Calculated properties

formula; space group; system; theory; remark; result; lab value
rock-salt YAs; Fm-3m; (001) surface, 17.2 Å film; r2SCAN; -; density of states within about 0.2 eV of the Fermi level 0.048 states/eV per atom; -
tetragonal ordered Hg0.8Zn0.2Te; I-4m2; (1 0 0) surface, 7.0-Å-thick slab; PBE; -; electron affinity 4.20 eV; -
trigonal zinc tin arsenide (ZnSnAs2); P3m1; -; PBE; -; theoretical band gap 0.00 eV; ZnSnAs2 (high-temperature): band gap 0.7 eV (298 K, approximate)
monoclinic Al2 In1 N6 Sc2 Y1; C2; -; MACE-MPA-0+D3(BJ) (machine-learned potential); -; volume 11.0 Å³/atom; -
YSc2InN4; I-4m2; (100) surface, 6.9 Å film; PBEsol; -; surface energy 1.08 J/m2; -
tetragonal cobalt hafnium silicide (Co2HfSi2); I4/mmm; -; PBE; -; density of states within about 0.4 eV of the Fermi level 0.582 states/eV per atom; -
orthorhombic BaSi2; Pnma; substitutional As on the Si site (AsSi) (site 3 of 3), 1 in every 16 substituted; LDA; doubtful: it includes the strain energy of another functional's geometry; substitution energy -0.25 eV; -
monoclinic intermetallic Zr4PtZn; C2/m; -; PET-OMAD-S (machine-learned potential); -; energy of formation -0.46 eV/atom; -
tetragonal titanium chromium nitride (TiCrN2); P4/mmm; substitutional Mo on the Cr site (MoCr), 12.5% Mo substitution; PBEsol; -; "lattice constant a 2.944 Å; lattice constant c 4.154 Å; mean distance from the doped site to its 6 nearest neighbours 2.139 Å; change in volume per atom 0.765 %"; -
CdHgSSe; R3m; under -3% of biaxial strain in the (0001) plane (on the ordered crystal's own axes); PBEsol; -; "lattice constant a 4.110 Å; lattice constant c 21.31 Å"; -
orthorhombic ZnGeN2; Pna21; (100) surface, 5.5 Å film; PBE+D3; -; ionization energy 5.42 eV; -
rhombohedral vanadium aluminum oxide (VAl3O6); R3; substitutional Cd on the vanadium site (Cd_V), 1 in every 4 substituted; vdW-DF-C09; -; "net spin moment of the cell 5 μB; largest spin moment on one atom 1.516 μB"; -
lonsdaleite Si; -; -; PET-MAD-S 1.6 (machine-learned potential); -; volume 20.2 Å³/atom; Si (Fd-3m): volume 20.02 Å³/atom (300 K, diffraction)
monoclinic Cd3 Mg3 S8 Se4 Zn6; Cm; -; PET-MAD-S 1.6 (machine-learned potential); -; "shear modulus (Hill average) 22.45 GPa; Young's modulus (Hill average) 59.98 GPa; highest zone-centre vibration of the computed cell 367.2 cm⁻¹; energy of mixing from MgCdZn2S4 and MgCdZn2Se4 in the P3m1 structure 2.701 meV/atom; Poisson's ratio (Hill average) 0.336; longitudinal speed of sound in a polycrystal 4.667 km/s"; -
GeSi2N4; P21/m; -; PBEsol; -; energy of formation -0.90 eV/atom; -
Co2Si; Pnma; neutral Co-on-Si antisite, 24-atom cell; PBE; -; "mean outward shift of the defect site's first shell of neighbours 0.008 Å; largest shift of a host atom 0.055 Å"; -
hexagonal zirconium oxide (Zr3O); P6322; substitutional vanadium on the Zr site, 1 in every 18 substituted; PBE; -; density of states within about 0.4 eV of the Fermi level 0.706 states/eV per atom; -
cubic silver lithium selenide (AgLiSe); F-43m; -; PBE; -; "lattice constant a 6.266 Å; density 5.232 g/cm³; mean distance to the nearest neighbour 2.713 Å; mean distance from Ag to its 4 nearest neighbours 2.713 Å"; -
trigonal magnesium tin zinc oxide (Mg2SnZn9O12); P31m; -; PBEsol; -; "density 5.317 g/cm³; mean distance to the nearest neighbour 1.986 Å; lattice constant a 5.676 Å; lattice constant c 10.61 Å; mean distance from Mg to its 4 nearest neighbours 1.986 Å; mean distance from Sn to its 4 nearest neighbours 2.226 Å"; -
orthorhombic ordered W0.5Mo0.5; Cmmm; (0 1 0) surface, 8.9-Å-thick slab; rev-vdW-DF2; -; work function 4.94 eV; -
intermetallic AuAg; -; film with its surfaces parallel to the (11-20) planes, slab thickness ca. 9 Å, Miller indices {110} in the underlying cubic lattice, Mg substitution at the outermost Ag positions; PBEsol; -; "mean distance to the nearest neighbour 2.778 Å; height between the outermost atoms 7.194 Å; distance from a replaced site to the nearest atom of the rest of the film 2.792 Å"; -
trigonal magnesium cadmium zinc oxide (MgCdZnO3); P3m1; neutral Li in an interstitial position (Li_i), 24-atom supercell, elemental reference states; BLYP; -; defect formation energy 1.03 eV; -
tetragonal ordered Hf0.5Zr0.5O2; I41/a; (1 1 0) surface, 7.1-Å-thick slab; TPSS; -; theoretical smallest direct gap 3.759 eV; -
trigonal ordered Sn0.25Ge0.25Si0.5O2; P3; -; PBEsol; doubtful; hole mass (harmonic mean over directions) 3.364 m_e; -